Computed values

Compound, Symmetry, Method, Volume [Å³/atom], experiment
Ge2Hf3, "P4/mbm, No. 127", PET-OMat-S (machine-learned potential), 19.0, -
CdZnSn2O6, R3, DFT-PBE, 12.7, -
TaW2, "Fmmm, No. 69", DFT-PBE, 16.7, -
ZnRh2O4 (zinc rhodate), "Fd-3m, No. 227", MACE-MPA-0 (machine-learned potential), 11.6, volume 11.12 Å³/atom (diffraction)
ordered Sn0.5Si0.5C, "R3m, No. 160", DFT-PBEsol, 13.1, -
BiFeMnO6Sb, "R3, No. 146", DFT-PBEsol, 11.8, -
GaAlAsSb, P3m1, MACE-MPA-0 (machine-learned potential), 26.6, -
HfNbO12Pb4Ti2, "Amm2, No. 38", DFT-r2SCAN, 13.3, -
ordered Ta0.75Nb0.25, "Fm-3m, No. 225", PET-MAD-S 1.6 (machine-learned potential), 18.2, -
alpha-plumbous oxide, "P4/nmm, No. 129", rev-vdW-DF2, 20.5, "volume 19.83 Å³/atom (295 K, diffraction)"
ordered Ba0.75Sr0.25SnO3, "Im-3m, No. 229", rigid-ion Morse (force field), 13.9, -
ordered In0.2Al0.5Ga0.3Sb, "Pm, No. 6", DFT-PBEsol, 30.1, -
AlAs12Ga2In9, "Cm, No. 8", MACE-MPA-0 (machine-learned potential), 28.2, -
ordered Na0.5Li0.5LaTi2O6, "I4/mmm, No. 139", DFT-PBEsol, 11.5, -
ordered Hf0.5Zr3.5C3N, "C2/m, No. 12", DFT-PBEsol, 12.4, -
In2AlSb2As, P3m1, SevenNet-0 (machine-learned potential), 32.0, -
InGa3Sb4, Amm2, PET-OMat-S (machine-learned potential), 31.7, -
As2NiSn, "R3m, No. 160", DFT-PBE, 23.5, -
GeMg6SiSn, "Imm2, No. 44", PET-MAD-S 1.6 (machine-learned potential), 22.7, -
Mo5Ti2, "C2/m, No. 12", MACE-MPA-0 (machine-learned potential), 15.9, -
LaZn3Si2, P6/mmm, DFT-PBEsol, 17.6, -
NbO6Sb5, "I4/mmm, No. 139", MACE-MPA-0 (machine-learned potential), 16.8, -
GaIn2PSb2, "I-4m2, No. 119", DFT-r2SCAN, 29.8, -
LiGaSe2, Cm, DFT-PBEsol, 23.1, LiGaSe2 (Pna21): volume 22.98 Å³/atom (diffraction)